DFT results

Mn₂CaSr₄O₆S₂ in No. 115 by r²SCAN → G 34.5 GPa, modulus of elasticity in tension 91.7 GPa, Poisson's ratio 0.33, calculated density 4.36 g/cm^3, bulk modulus 88.2 GPa, universal elastic anisotropy index 1.4
Pt₄YB in No. 191 by r²SCAN → G 70.1 GPa, modulus of elasticity in tension 188 GPa, Poisson's ratio 0.35, calculated density 15.1 g/cm^3, bulk modulus 203 GPa, universal elastic anisotropy index 0.50
ZnIr₄La₂Sb₃ in No. 115 by r²SCAN → G 48.0 GPa, modulus of elasticity in tension 130 GPa, Poisson's ratio 0.35, calculated density 11.7 g/cm^3, bulk modulus 144 GPa, universal elastic anisotropy index 0.25
Sn₃Pt₁₂Co in No. 123 by r²SCAN → G 70.0 GPa, modulus of elasticity in tension 190 GPa, Poisson's ratio 0.36, calculated density 18 g/cm^3, bulk modulus 226 GPa, universal elastic anisotropy index 0.10
MnSiS₄ in No. 12 by r2SCAN+rVV10 → G 29.3 GPa, modulus of elasticity in tension 71.3 GPa, Poisson's ratio 0.22, calculated density 3.19 g/cm^3, bulk modulus 27.9 GPa, universal elastic anisotropy index 8.0
CrCaO₄ in No. 63 by r²SCAN → G 27.4 GPa, modulus of elasticity in tension 71.8 GPa, Poisson's ratio 0.31, calculated density 3.17 g/cm^3, bulk modulus 62.3 GPa, universal elastic anisotropy index 3.1; vs measured: CrCaO4 (I41/amd): density = 3.12 g/cm³, bulk modulus = 103.7 GPa (powder, energy-dispersive X-ray diffraction in a diamond anvil cell)
Ru5Al4Ge in P4/mmm by r²SCAN → G 109 GPa, modulus of elasticity in tension 282 GPa, Poisson's ratio 0.29, calculated density 8.57 g/cm^3, bulk modulus 223 GPa, universal elastic anisotropy index 0.02
Rh2PdInB in P4/mmm by r²SCAN → G 79.1 GPa, modulus of elasticity in tension 209 GPa, Poisson's ratio 0.32, calculated density 10.3 g/cm^3, bulk modulus 197 GPa, universal elastic anisotropy index 0.74
Nb₁₂Li₁₁O₃₆ in No. 1 by r²SCAN → G 65.6 GPa, modulus of elasticity in tension 164 GPa, Poisson's ratio 0.25, calculated density 4.60 g/cm^3, bulk modulus 110 GPa, universal elastic anisotropy index 0.12
NbLi₇O₆ in No. 146 by r²SCAN → G 62.5 GPa, modulus of elasticity in tension 156 GPa, Poisson's ratio 0.25, calculated density 3.08 g/cm^3, bulk modulus 102 GPa, universal elastic anisotropy index 0.42
CuGa4 in Cmmm by r²SCAN → G 15.7 GPa, modulus of elasticity in tension 44.1 GPa, Poisson's ratio 0.41, calculated density 6.67 g/cm^3, bulk modulus 77.5 GPa, universal elastic anisotropy index 16
paradamite (Zn₂AsO₅H) by r²SCAN → G 31.8 GPa, modulus of elasticity in tension 82.5 GPa, Poisson's ratio 0.30, calculated density 4.59 g/cm^3, bulk modulus 60.3 GPa, universal elastic anisotropy index 1.1; vs measured: density = 4.55 g/cm³ (paradamite, measured specific gravity)
RuLa₃ in No. 62 by r²SCAN → G 13.1 GPa, modulus of elasticity in tension 35.1 GPa, Poisson's ratio 0.34, calculated density 6.90 g/cm^3, bulk modulus 37.5 GPa, universal elastic anisotropy index 0.21
AlNi₄Sc₅ in No. 123 by r²SCAN → G 47.6 GPa, modulus of elasticity in tension 124 GPa, Poisson's ratio 0.31, calculated density 4.94 g/cm^3, bulk modulus 107 GPa, universal elastic anisotropy index 0.29
ZnDyPO in No. 166 by r²SCAN → G 63.3 GPa, modulus of elasticity in tension 160 GPa, Poisson's ratio 0.26, calculated density 6.98 g/cm^3, bulk modulus 111 GPa, universal elastic anisotropy index 0.09
C₁₆H₁₂N₄O₄Zn in No. 15 by r2SCAN+rVV10 → G 8.6 GPa, modulus of elasticity in tension 23.2 GPa, Poisson's ratio 0.35, calculated density 1.77 g/cm^3, bulk modulus 18.3 GPa, universal elastic anisotropy index 4.2